Ti5Al2C3 MAX phase, +1% biaxial strain parallel to (10-10); LDA; mean density of states in a window of roughly ±0.2 eV centred on E_F: 0.336 states/eV per atom
NbFeP (Pnma); PBE; net spin moment: 0.00 μ_B/atom
PtPdRu2Si4 (Pm); PBEsol (remark: doubtful: it includes the strain energy of another functional's geometry); ΔE_f: -0.70 eV/atom
Mg3Al2O6 (R3m), under 4 GPa; PBEsol; relative volume change: -2.332 %
AlH3 (Pnnm), -4.5% biaxial strain in the (010) plane, other dimensions held; HSE06@PBE; computed band gap E_g: 4.44 eV [experimental value: unstrained AlH3 (R-3c): optical gap 3.72 eV (powder, UV-vis diffuse reflectance absorption edge)]
RbMn3VO9 (P-6c2); r²SCAN; net spin moment: 0.64 μ_B/atom
Pd3Au3Sn2 (R-3m); PBEsol; mean density of states in a window of roughly ±0.2 eV centred on E_F: 0.403 states/eV per atom
LaCu2InO4 (C2/m), +2% biaxial strain parallel to (001); r²SCAN; computed band gap E_g: 1.32 eV
trigonal selenium, +4.5% shear deformation between [1-100] and [0001]; PBE+D3(BJ); hole conductivity effective mass (directional harmonic mean): 0.194 m_e; energy relative to the unstrained structure: 5.585 meV/atom; shearing stress: 1.601 GPa [experimental value: unstrained Se (trigonal, P3121): hole mass 1.4 m_e (density-of-states)]
Ba2HfZrO6 (Fm-3m); LDA; V/N: 14.2 Å^3/atom
Mg2Cd3O5 (Imm2), fixed Mg2Cu3O5 cell; r²SCAN; average nearest-neighbor distance: 1.903 Å; average nearest-neighbor distance at the 4-coordinate Cd site: 2.061 Å
AgCu2Al (R-3m), under 8 GPa; PET-MAD-S 1.6 (machine-learned potential); V/N: 12.8 Å^3/atom
Hf3TiN4 (Cmmm); PET-MAD-S 1.6 (machine-learned potential); VRH shear modulus G: 136.8 GPa; aggregate Young's modulus Y (VRH): 342.3 GPa; Poisson's ratio (Hill): 0.252; polycrystalline P-wave velocity: 5.885 km/s; shear sound speed (polycrystalline): 3.390 km/s; θ_D from the mean sound velocity: 501.6 K
Ca3SnI8 (P3m1); r²SCAN; hole conductivity effective mass (directional harmonic mean): 2.321 m_e
Mn4NiZn5 (Cmmm), +3% biaxial strain parallel to (001); PBEsol; a-axis lattice constant: 4.248 Å; b-axis length: 21.20 Å; lattice parameter c: 2.794 Å; mass density: 7.989 g/cm3; average nearest-neighbor distance: 2.514 Å; shortest Mn nearest-neighbour distance: 2.549 Å
Nb3N5 (Cmcm); revPBE; average electron effective mass: 0.39 m_e
CoNi7Si4 (P-3m1), at 20 GPa; PBEsol; mean density of states in a window of roughly ±0.4 eV centred on E_F: 0.523 states/eV per atom
Mn (manganese) (Im-3m); LDA (remark: not the ground state); net spin moment: 0.65 μ_B/atom
HfSn2SiO8 (Pmmm); r²SCAN; ΔE_f: -2.48 eV/atom
alpha-vanadium pentoxide; HSE06; computed band gap E_g: 3.23 eV [experimental value: band gap 2.4 eV]
CuAu-I ordered InGaAs2; LDA; incompressibility: 68 GPa
IrMoO5 (Amm2), +1.6% biaxial strain parallel to (001); PBE; mean density of states in a window of roughly ±0.2 eV centred on E_F: 0.294 states/eV per atom
InGaAsBi (Pmm2); LDA; ΔE_f: -0.07 eV/atom
Rb2K2V5O12 (P-3m1); PBE+U; ΔE_f: -2.28 eV/atom